rhombohedral CsRbPdH₂ [R3m] by DFT-HSE06 => calculated band gap 2.64 eV
Ti2PdN [R-3m] by DFT (LDA) => N(E) within ~0.2 eV of E_F 0.595 states/eV per atom, avg. Fermi velocity v_F 3.101 10⁵ m/s
tetragonal BaPdSiGe₂ [I4mm], biaxially strained by +3% in the (100) plane, cell otherwise fixed by DFT-r2SCAN => N(E) within ~0.2 eV of E_F 0.400 states/eV per atom, strain energy E_s 19.33 meV atom⁻¹, half-trace of the in-plane stress tensor (compression negative) 4.492 GPa
monoclinic aluminum orthoniobate [C2/m] by DFT-PBEsol => average electronic part of the relative permittivity 4.192, mean long-wavelength refractive index 2.047
rhombohedral MgSc₂GeO₆ [R3] by DFT (LDA) => ΔE_f -3.22 eV per atom
tetragonal rutile vanadium(IV) oxide, pressurized to 4.5 GPa by DFT-r2SCAN => N(E) within ~0.2 eV of E_F 0.439 states/eV per atom, electron spin polarization in an energy window around E_F 100 %, largest atomic spin magnetic moment 0.949 μB
orthorhombic V₃Mn₆Zn₂Cd [Cmmm] by SevenNet-0 (machine-learned potential) (remark: doubtful: it relaxed to a cell whose proportions differ from the given one's by over 8%) => highest phonon frequency at q = 0 for the cell used in the calculation 261.4 cm-1, ΔH_mix relative to VMn₂Zn (P4/mmm) and VMn₂Cd (P4/mmm) 23.90 meV atom⁻¹
monoclinic Cd₅MgS₄TeSe [Pm] by DFT-HSE06 => calculated band gap 1.49 eV
trigonal MgCd₅Se₄Te₂ [P3m1] by DFT-HSE06 => ΔE_f -0.78 eV per atom
In2Al5P7 [I-4m2], on the lattice of In2Al5As7 by DFT-r2SCAN => calculated band gap 1.89 eV
Fe2Co [Fd-3m], on the lattice of Fe2Pd by DFT-PBEsol => nearest-neighbor distance averaged over all atoms 2.487 Å, average nearest-neighbor distance at the 16-coordinate Co site 2.789 Å
tetragonal MgZr₂Pd₃ [P4/mmm] by DFT-HSE06 => ΔE_f -0.75 eV per atom
hexagonal SrCdSi [P6₃/mmc] by DFT-HSE06 => compression modulus 46 GPa
Mo2WSe6 [Cm], at 1.5 GPa by rVV10 => lowest Γ-point phonon frequency excluding acoustic modes (imaginary reported as negative) 107.9 cm-1
rhombohedral Sb₂Se₂Te [R3m], under uniaxial strain of -3% in the [0001] direction by HSE06+D3(BJ) => calculated band gap 0.31 eV
MgSn2O5 [Cmcm] by HSE06+BSE => refractive index at 589 nm including excitonic effects 1.957
monoclinic Sn₂SiGe₃ [Cm] by r²SCAN-L => calculated band gap 0.00 eV
orthorhombic In₂GaAl₃As₆ [C222] by DFT-PBEsol => ΔE_f -0.33 eV per atom
monoclinic ordered Ti₂Mg₀.₇₅Cd₀.₂₅ [C2/m] by DFT-PBEsol => D_calc 4.354 g/cm^3, nearest-neighbor distance averaged over all atoms 2.781 Å, a-axis length 7.900 Å, cell parameter along the b axis 7.989 Å, c 7.148 Å, β (conventional cell) 106.1 deg
trigonal ordered Nb₂W₀.₅Mo₀.₅ [P3̄m1] by optB86b-vdW => average volume per atom 17.0 Å³/atom
tetragonal ScZnGa₅ [P4/mmm] by SevenNet-0 (machine-learned potential) => average volume per atom 18.2 Å³/atom
TiIrRhIn [I-4m2], +1% biaxial strain in the (001) plane by PET-OMAD-S (machine-learned potential) => strain energy E_s 2.009 meV atom⁻¹, half-trace of the in-plane stress tensor (compression negative) 2.072 GPa
2H-metallic silver, ε_biax = -2% in the (112̄0) plane by DFT-PBEsol => average volume per atom 16.4 Å³/atom; vs observed: unstrained Ag (P63/mmc): volume = 17.81 Å³/atom (diffraction)
monoclinic NbFeIrNi [P2/m] by DFT-r2SCAN => N(E) within ~0.4 eV of E_F 0.475 states/eV per atom, electron spin polarization in an energy window around E_F -41.65 %, highest phonon frequency at q = 0 for the cell used in the calculation 257.1 cm-1, largest atomic spin magnetic moment 2.459 μB